CoNiSi4 [P4/mmm, no. 123], -3.6% biaxial strain in the (001) plane by MACE-MPA-0 (machine-learned potential) -> volume per atom 12.8 Å3/atom
Hf3VCN3 [Amm2] by PET-OMat-S (machine-learned potential) -> volume per atom 11.2 Å3/atom
ordered Sn0.125Si0.875 [P-43m, no. 215] by DFT-LDA -> wavenumber of the lowest-lying optical phonon at the Brillouin zone centre (negative if imaginary) 91.54 cm-1
CaNi2P2 [I4/mmm, no. 139] by DFT (PBEsol) -> volume per atom 13.8 Å3/atom
ordered In0.5Ga0.5Se [R3m, no. 160], +3% uniaxial strain along [1-100] by DFT-LDA -> volume per atom 26.1 Å3/atom
cubic BaO3Ti, +3.6% shear strain between [001] and [110] by HSE06 hybrid DFT -> calculated smallest valence-to-conduction band gap at the same k-point 3.087 eV; vs expt.: unstrained BaO3Ti (Pm-3m): band gap = 3.41 eV (thermal gap from high-temperature equilibrium conductivity (above 600 C), conductivity minimum vs PO2)
Al4As4CdS [R3m, no. 160] by DFT-LDA -> electron effective mass m* 0.12 m0
rutile-type O2Si by RPBE -> calculated bandgap energy 4.67 eV; vs expt.: optical gap = 8.75 eV (single crystal, 290 K, optical absorption threshold)
L12 FeNi3, at 7.5 GPa by DFT (PBEsol) -> calculated bandgap energy 0.00 eV
ordered W0.5Mo0.5Te2, ultrathin sheet, +2% biaxial strain in its plane by Stillinger-Weber (force field) -> E_strain 9.264 meV atom⁻¹, mean normal membrane stress (tension positive) 1.936 N/m
CuCdS2 [P-4m2] by PET-OMat-S (machine-learned potential) -> ΔE_f -0.34 eV/atom
ordered Rb0.6Na0.4Br [I4/mmm, no. 139], +1.5% biaxial strain in the (001) plane by RPBE -> electron effective mass m* 0.42 m0
SnSi3C4 [Cm] by PET-OMAD-S (machine-learned potential) -> volume per atom 11.6 Å3/atom
GeLi4P4Si [Amm2, no. 38], on the lattice of Li4PbSiP4 by DFT (PBEsol) -> electronic density of states near the Fermi level (within about 0.2 eV) 0.217 states/eV per atom
Si2N2O [Cmc21], +1.2% uniaxial strain along [010] by DFT (PBE) -> maximum first-shell N–neighbour separation r_max 1.747 Å, average transverse strain -0.210 %
Co2OTe [P3m1, no. 156] by r2SCAN meta-GGA (remark: doubtful: it includes the strain energy of another functional's geometry) -> ΔE_f -0.33 eV/atom